Computed values

## 6H-Ba3CaRu2O9
r²SCAN results
volume: 14.7 Å³/atom
observed: volume = 14.60 Å³/atom (diffraction)

## FeMoO5 (No. 2)
r2SCAN+U results
volume: 13.3 Å³/atom

## Cs14Cu11O13 (No. 5)
r²SCAN results
volume: 27.0 Å³/atom

## LiLa(CN2)2 (No. 11)
r²SCAN results
volume: 12.8 Å³/atom

## LiCaP7 (No. 198)
r2SCANh results
volume: 23.9 Å³/atom

## (H3O)Cl3·H2O (No. 8)
r²SCAN results
volume: 14.5 Å³/atom

## V3Rh (No. 223)
r²SCAN results
volume: 13.4 Å³/atom
observed: volume = 13.54 Å³/atom (diffraction)

## Sr2MnO3F (No. 129)
r2SCAN+rVV10 results
volume: 13.6 Å³/atom

## Li5BiS4 (No. 166)
r²SCAN results
volume: 18.4 Å³/atom

## CeMgF6 (No. 225)
PBE results
volume: 18.4 Å³/atom

## RbLi2SbS4 (No. 121)
PBEsol results
volume: 24.3 Å³/atom

## PbV3O6(PO4) (No. 1)
r2SCAN+U results
volume: 14.7 Å³/atom